We ran PBE on KAgF3 (potassium silver trifluoride) (I4/mcm) and found that its average volume per atom is 17 Å3/atom. Experiment gives KAgF3 (Cmmm) a volume of 16.10 Å³/atom (diffraction).

We ran LDA on ordered AlP0.25As0.75 (R3m) (+1.5% biaxial strain in the (0001) plane) and found that its energy relative to the unstrained structure is 5.387 meV per atom and its average in-plane normal stress (+ tensile, − compressive) is 2.535 GPa.

When KLiO8I2 (R-3m) is calculated with GLLB-SC, the me* is 0.74 m0.

When AlGa2N3 (Cm) (+1.5% biaxial strain in the (001) plane, other dimensions held) is calculated with PBEsol, the calculated lowest direct band-gap energy E_dir is 2.315 eV. As measured, AlGa2N3 (alloy, P63mc) has a band gap of 4.09 eV (film, photoluminescence peak).

When CuInTe2 (copper indium ditelluride) (P3m1) is calculated with PET-MAD-S 1.6 (machine-learned potential), the lowest optical-branch frequency at the BZ center (negative for an imaginary mode) is 31.50 cm⁻¹.

When Ni3Fe (R-3m) (-2.4% uniaxial strain along [0001]) is calculated with PET-OMat-S (machine-learned potential), the average volume per atom is 11 Å3/atom. In experiments on unstrained Ni3Fe (Pm-3m), the volume is 11.14 Å³/atom (diffraction).

When Na3OI (Pm-3m) (+2.4% biaxial strain in the (001) plane, other dimensions held) is calculated with GW (G0W0@PBE), the calculated band-gap energy is 3.0 eV.

We ran PBE on CrHfSi (Pnma) and found that its largest on-site spin moment is 0.000 Bohr magnetons.

We ran r²SCAN on TaHf3 (Pmm2) and found that its near-Fermi-level density of states (DOS, window half-width ≈ 0.2 eV) is 0.996 states/eV per atom and its Fermi velocity averaged over the Fermi surface is 3.257 10⁵ m/s.

When TaTiSi4 (Pmma) is calculated with PBE, the near-Fermi-level density of states (DOS, window half-width ≈ 0.4 eV) is 0.364 states/eV per atom.

We ran LDA on ZrFe2Si2 (I4/mmm) (+2.4% biaxial strain in the (001) plane, other dimensions held) and found that its near-Fermi-level density of states (DOS, window half-width ≈ 0.2 eV) is 0.720 states/eV per atom.

When LiBiO3 (lithium bismuthate) (R-3c) is calculated with LDA, the me* is 0.55 m0.